Simulation summary

When cubic Zn3GaN (Pm-3m, No. 221) is calculated with r2SCAN+SOC, the heat of formation is 0.37 eV/atom.
When tetragonal W3Nb2 (I4/mmm, No. 139) is calculated with LAK, the cell volume per atom is 17.2 Å³ per atom.
We ran GGA-PBE on half-Heusler MgNiBi (at 1 GPa) (remark: without LO-TO splitting) and found that its ω_max(Γ) is 221 1/cm.
We ran MACE-MPA-0 (machine-learned potential) on monoclinic GaNbTe4 (P2/m, No. 10) (remark: doubtful: it includes the strain energy of another functional's geometry) and found that its heat of formation is -0.23 eV/atom.
When a 2D sheet of Ga4TeSe2S is calculated with GLLB-SC, the direction-averaged hole mass m_h (harmonic mean) is 0.230 m_e.
When cubic ScSn2 (Fd-3m, No. 227) is calculated with PET-MAD-S 1.6 (machine-learned potential), the lowest zone-center optical phonon frequency (negative if imaginary) is -97.41 1/cm.
When CdCoO2 (P-4m2) (+1% uniaxial strain along [110], other dimensions held) is calculated with GGA-PBEsol (remark: doubtful), the electronic density of states near the Fermi level (within about 0.4 eV) is 0.500 states/eV per atom.
We ran rigid-ion Morse (force field) on monoclinic SnSi2O6 (C2, No. 5) ((001) biaxial strain, ε = +0.8%) and found that its cell volume per atom is 15.0 Å³ per atom.
We ran Tersoff (force field) on monoclinic ordered Ge0.25Si0.75 (Pm, No. 6) and found that its cell volume per atom is 20.6 Å³ per atom.
We ran r²SCAN on Ta3As5 (Pmmm) and found that its cell parameter a is 3.266 Å, its unit-cell edge length b is 4.468 Å, its lattice parameter c is 9.348 Å, its D_calc is 11.17 g/cm3, its average nearest-neighbor distance is 2.723 Å and its shortest Ta–X distance (X in the first shell) is 2.642 Å.
When MgZnBi4O12 (Pm) (+1.6% biaxial strain in the (001) plane) is calculated with GGA-PBEsol, the calculated band gap is 0.19 eV.
We ran HSE on a 2D sheet of InSe (indium monoselenide) (ε_biax = +1% in plane) (remark: doubtful: the step to a band edge, which was taken from another method's bands, may not hold here) and found that its ionization energy is 6.35 eV.
We ran LDA on tetragonal PbSi2N4 (I-42d, No. 122) and found that its calculated minimum direct band gap is 1.185 eV.
When tetragonal Hg2MgSeTe2 (I-4m2, No. 119) is calculated with GGA-PBEsol, the cell volume per atom is 32.3 Å³ per atom.
When tetragonal Mg7MnAs4 (P-42m, No. 111) (at 1 GPa) is calculated with GGA-PBE, the cell parameter a is 6.208 Å, the lattice parameter c is 7.036 Å, the D_calc is 3.214 g/cm3, the average nearest-neighbor distance is 2.625 Å, the shortest Mn–X distance (X in the first shell) is 2.473 Å and the maximum first-shell Mn–neighbour separation r_max is 2.473 Å.
We ran SevenNet-0 (machine-learned potential) on 2H-barium manganite (P63/mmc, No. 194) (remark: not the ground state) and found that its cell volume per atom is 14.4 Å³ per atom. Measurements on it find a volume of 13.54 Å³/atom (diffraction).